Computed values

1. monoclinic C6Cl4S4 (space group P21/c): rVV10 mean atomic volume 19.5 Å^3/atom
2. monoclinic Y4SiGeTe2 (space group P2/m): r²SCAN mean density of states in a window of roughly ±0.4 eV centred on EF 0.168 states/eV per atom
3. cubic MgCo2 (space group Fd-3m): MACE-MPA-0 (machine-learned potential) mean atomic volume 13.5 Å^3/atom
4. NaGaP (space group C2/m): PET-OMat-S (machine-learned potential) lowest Γ-point phonon frequency excluding acoustic modes (imaginary reported as negative) 97.26 1/cm
5. Ti2Co3Al (space group P4/mmm): MACE-MPA-0 (machine-learned potential) mean atomic volume 12.7 Å^3/atom
6. tetragonal Na2H4GaO4Cl (space group P4/nmm): GGA-PBEsol bulk modulus B 33 GPa
7. orthorhombic Pt5ZnAl2 (space group Cmmm): r²SCAN reflectance R at λ = 589 nm 56.49 %, refractive index n (λ = 589 nm) 3.757, optical extinction coefficient at a wavelength of 589 nm 3.451, refractive index n (λ = 193 nm) 1.961, optical extinction coefficient at a wavelength of 193 nm 1.688
8. tetragonal FeRh4AuGa2 (space group P4/mmm): DFT-LDA lowest Γ-point phonon frequency excluding acoustic modes (imaginary reported as negative) 101.9 1/cm
9. orthorhombic LaZr2Pb (space group Cmcm): GAM formation energy per atom -0.13 eV atom⁻¹
10. cubic NbCoCu4 (space group F-43m), -3% equibiaxial strain in (001): BEEF-vdW strain energy 22.98 meV atom⁻¹, mean in-plane normal stress in the tension-positive convention -9.861 GPa
11. BaNb5O8 (space group P4/m): r²SCAN formation energy per atom -2.72 eV atom⁻¹
12. IrCu2Ni (space group I4/mmm), -1.6% biaxial strain in the (100) plane: GGA-PBEsol c lattice constant 7.209 Å, crystallographic density Dx 13.28 g/cm³, ⟨dNN⟩ 2.523 Å, min. Cu–1NN distance 2.516 Å, first-shell Cu bond distance (max.) 2.593 Å, strain component in the direction normal to (100) 2.446 %
13. KAg2PCl6 (space group R3), +3% biaxial strain in the (0001) plane: rSCAN calculated energy gap 2.94 eV
14. tetragonal NaLi2CrO4 (space group I-42m): WC total magnetic moment per atom 0.12 Bohr magnetons per atom
15. rhombohedral Ga3Al5P7As (space group R3m), +1.5% equibiaxial strain in (0001): GGA-PBEsol (remark: doubtful) effective mass of electrons 0.36 m0
16. monoclinic CuGaTe2 (space group Pm): HSE06+D3(BJ) calculated energy gap 0.46 eV; vs measured: CuGaTe2 (I-42d): band gap 1.2 eV
17. tetragonal Ni7Ga (space group I4/mmm), cell parameters taken from Fe7Ga: GGA-PBEsol calculated energy gap 0.00 eV
18. LaLiCdAs2 (space group P3m1): r2SCAN0 calculated smallest direct gap 2.531 eV
19. tetragonal Ba3GeTe4 (space group P4/mmm): HSE crystallographic density Dx 5.161 g/cm³, ⟨dNN⟩ 3.280 Å, unit-cell parameter a 4.845 Å, c lattice constant 13.64 Å, mean bond length between the Te site and its 6 nearest neighbours 3.422 Å
20. Ta2WMo6 (space group C2/m): r²SCAN min. Mo–1NN distance 2.730 Å, first-shell Mo bond distance (max.) 2.779 Å
21. monoclinic Sc4SbTe4 (space group C2/m), ε_[001] = -2%, uniaxial: HSE mean density of states in a window of roughly ±0.2 eV centred on EF 0.254 states/eV per atom, strain energy 2.200 meV atom⁻¹, longitudinal stress in uniaxial tension (+) or compression (−) -1.296 GPa
22. Co2N (space group P42/mnm): GGA-PBEsol reflectance R at λ = 589 nm 61.58 %, refractive index n (λ = 589 nm) 3.630
23. HfTiSe2Te2 (space group P3m1), at 1.5 GPa: PBEsol+DMFT max. long-lived d moment (PM state) 0.069 μB, highest instantaneous on-site magnetic moment of the d electrons 1.503 μB, quasi-particle mass in units of the bare band mass 1.112
24. tetragonal Cs2In2Bi2S (space group I4/mmm): GGA-PBEsol mean density of states in a window of roughly ±0.2 eV centred on EF 0.428 states/eV per atom